Computed values

Compound; Space group; Case; Method; Mean atomic volume [Å³/atom]; lab value
ZrN; P63/mmc; -; PET-OMat-S (machine-learned potential); 12.2; ZrN (Fm-3m): volume = 11.99 Å³/atom (diffraction)
AgCu2Sb; F-43m; at 6 GPa; r²SCAN; 15.7; -
TiVSi₄; Amm2, no. 38; -; MACE-MPA-0 (machine-learned potential); 13.5; -
AuTlSe₂; I-4m2, no. 119; -1% equibiaxial strain in (001); PBEsol; 24.3; -